Calculated properties

When the (110) surface of Ir6ZnGa4Al (P4mm) is calculated with DFT (r2SCAN), the surface energy is 1.66 J/m².
We ran DFT (r2SCAN) on a tetragonal Sr3Al10Si2(109) slab (I4/mmm, no. 139) and found that its work function is 3.76 eV.
We ran r²SCAN+rVV10 on tetragonal Y2O2Se (I4/mmm, no. 139) and found that its volume is 17.4 Å³ per atom.
We ran the study of adsorption in HSE06 (starting from r²SCAN+rVV10's structures) on an orthorhombic In2AlAs3(010) slab (Pmn21, no. 31) and found that its adsorption energy of O by HSE06 is 1.66 eV, its adsorption energy of S by HSE06 is 0.18 eV and its adsorption energy of O less that of S by HSE06 is 1.47 eV.
When BiOI (P4/nmm) is measured, the volume is 24.16 Å³/atom (diffraction). When matlockite-type BiOI is calculated with r²SCAN+D4, the volume is 24.9 Å³ per atom.
We ran derived from HSE06, and from the study of doping limits (r²SCAN+rVV10, against HSE06's band edges) on InAsSe3 (Cmc21) and found that its span between the two doping limits is 0.94 eV.
When Tl2V3O8 (P4bm) is calculated with r²SCAN+U (remark: the magnetic order is undecided), the net moment is 0.08 μB per atom.
We ran DFT (r2SCAN) on LiCaPr5C2Br10 (Cm) and found that its volume is 29.4 Å³ per atom.
When an orthorhombic TaPt2(001) slab (Pnma, no. 62) is calculated with DFT (r2SCAN), the surface energy is 2.19 J/m².
When orthorhombic KCuHfSe3 (Cmcm, no. 63) is calculated with DFT (r2SCAN), the shear modulus is 24 GPa and the Young's modulus is 59 GPa.
We ran DFT (r2SCAN) on orthorhombic Nb3MoCrSiB2 (Fmm2, no. 42) and found that its bulk modulus is 250 GPa.
When monoclinic MgAs2O5 (P21/c, no. 14) is calculated with DFT (r2SCAN), the shear modulus is 26 GPa and the Young's modulus is 62 GPa.